Calculated properties

| Formula | Space group | Case | Theory | Remark | Result | lab value |
|---|---|---|---|---|---|---|
| NaSnSb | P6_3mc | neutral tin-site vacancy, calculated in a cell of 24 atoms | PBE | doubtful: the moment doesn't fit the electron count, so bands are partly filled on this k-mesh | M_tot per cell 0.680 μB; maximum spin magnetic moment on a single atom 0.219 μB | - |
| zircon-type yttrium phosphate | - | - | PBE | - | mean atomic volume 12.2 A^3/atom | volume = 11.94 Å³/atom (diffraction) |
| Mg3H4O5 | P-3m1 | neutral hydrogen-site vacancy (site 1 of 2), 48-atom cell, μ_i = μ_i(pure element) | PBE+D3(BJ) | - | formation energy 2.78 eV | - |
| RbLaS2 | R-3m | neutral sulfur-site vacancy, 28-atom supercell at -2% (0001) epitaxial strain | HSE06 | doubtful | M_tot per cell 0.000 μB | - |
| NiTi | - | thin film exposing the (010) face, ≈10 Å thick, Ni → Pt substitution at the outermost Ni sites | rev-vdW-DF2 | - | average DOS within approximately ±0.2 eV of the Fermi level 1.196 states/eV per atom | - |
| Mo4S5Te2Se | Pm | - | r2SCAN | doubtful: it includes the strain energy of another functional's geometry | formation energy referenced to the Pm phases of Mo4S5Se3 and Mo4S5Te3 -7.503 meV atom⁻¹ | - |
| NiCo2Si6 | P-3m1 | (11-20) surface, 7.5 Å film | r2SCAN | - | average nearest-neighbor distance 2.292 Å; separation of the film's two opposite outermost atomic planes 5.791 Å; min. internuclear distance 2.257 Å | - |
| Au3AgIn | P3m1 | - | PBE | - | lattice constant a 4.614 Å; c 5.711 Å | - |
| Sn2GeSe6 | P-31m | two-dimensional structure, 1 monolayer | rev-vdW-DF2 | - | formation energy from the elements -0.19 eV per atom | - |
| Ni2CuAl3 | Cmmm | (010) surface, 12.3 Å film | EAM (force field) | - | surface energy 1.10 J/m^2 | - |
| zinc-blende boron phosphide | F-43m | - | GLLB-SC | - | computed band-gap energy 1.81 eV | band gap = 1.97 eV (zinc blende, single crystal, 298 K, indirect, electroluminescence) |
| TiSn2Se6 | R-3 | sheet, 2 layers | r2SCAN | doubtful: the cells may differ in a second way, such as a distortion that only some of them made, so their differences needn't come from the stated change | CBM depth below vacuum 6.02 eV | - |
| RuCuAl4 | I422 | - | PET-OMAD-S (machine-learned potential) | without LO-TO splitting | highest Γ-point phonon frequency 365 1/cm | - |
| TiWCr2C2(110) slab | P4mm | film 8.5 angstroms in thickness | PBEsol | doubtful | average nearest-neighbor distance 1.973 Å; separation of the film's two opposite outermost atomic planes 6.776 Å; min. internuclear distance 1.901 Å | - |
| lithium orthosilicate | P-1 | fluorine at the oxygen position (site 2 of 4), 1 of 16 replaced | PBEsol+D3(BJ) | doubtful: it includes the strain energy of another functional's geometry | substitution energy 2.77 eV | - |
| Li2Au3Sn(010) slab | C2/m | film 4.2 angstroms in thickness | PBE | - | average DOS within approximately ±0.2 eV of the Fermi level 0.348 states/eV per atom | - |
| nickel monoaluminide | R-3m | manganese at the nickel position, 1 of 16 replaced | PBE | - | lattice constant a 2.730 Å; c 11.80 Å; avg. dopant–NN distance (12 neighbors) 2.637 Å; atomic volume change ΔΩ/Ω_0 0.694 % | - |
| C11b NbSi2 | I4/mmm | (001) surface, 8.2 Å film | PBEsol | - | work function φ 4.21 eV | NbSi2 (P6222): work function = 4.34 eV |
| Sn3Se2S4 | P-1 | - | LDA | - | hole effective mass m_h* harmonically averaged over directions 0.619 m_0 | - |
| ZrWC2 | - | (11-20) film, about 9 Å thick (on the ordered crystal's own axes), with Ti for the outermost W | r2SCAN | - | work function φ 3.12 eV | - |
| ordered Cd0.5Hg0.5Te(11-20) slab | P3m1 | film 11.5 angstroms in thickness | PBEsol | - | CBM depth below vacuum 4.16 eV | - |
| clinopyroxene MgGeO3 | C2/c | - | HSE06@PBE | - | computed band-gap energy 4.32 eV | MgGeO3 (Pbca): optical gap = 5.68 eV (polycrystal, 295 K, diffuse reflectance) |
| rock-salt yttrium nitride | Fm-3m | - | MACE-MPA-0 (machine-learned potential) | - | mean atomic volume 14.8 A^3/atom | volume = 14.50 Å³/atom (diffraction) |
| Y2AlGaO6 | R3 | - | MACE-MPA-0 (machine-learned potential) | - | G_Hill 77.35 GPa; isotropic Young's modulus in the Voigt–Reuss–Hill (VRH) scheme 191.4 GPa; C11 317.9 GPa; C12 146.9 GPa; C13 60.62 GPa; C33 111.8 GPa | - |
| W3TeS5 | Cm | - | rev-vdW-DF2 | - | hole effective mass m_h* harmonically averaged over directions 0.829 m_0; formation energy referenced to the R3m phases of WS2 and WTe2 14.00 meV atom⁻¹ | - |
| TiVO4 | P-421m | (100) surface, 9.1 Å film | PBEsol | doubtful | average DOS within approximately ±0.2 eV of the Fermi level 0.228 states/eV per atom; spin polarization near the Fermi level 97.36 % | - |
| ordered Ge0.25Si0.75O2 | Cmmm | neutral oxygen interstitial, 24-atom cell, μ_i = μ_i(pure element) | MACE-MPA-0 (machine-learned potential) | - | formation energy 4.61 eV | - |
| YRu2Si2(100) slab | I4/mmm | film 8.3 angstroms in thickness | PBEsol | - | surface energy 2.47 J/m^2 | - |
| Na4PtO4 | I4/m | - | PBEsol | doubtful: a missing or small moment may come from starting with too little spin, or none | average DOS within approximately ±0.4 eV of the Fermi level 0.723 states/eV per atom | - |
| In3Ga2AlN6 | P3m1 | iron at the gallium position (site 2 of 2), 1 of 6 replaced | r2SCAN | - | M_tot per cell 5 μB; maximum spin magnetic moment on a single atom 3.600 μB | - |
| Bi3Se4 | - | two-dimensional structure | PBE | - | work function φ 4.55 eV | - |
| MgZnSi2N4 | P2_1 | oxygen at the nitrogen position (site 2 of 4), 1 of 16 replaced | PW91 | doubtful: it includes the strain energy of another functional's geometry | substitution energy 0.39 eV | - |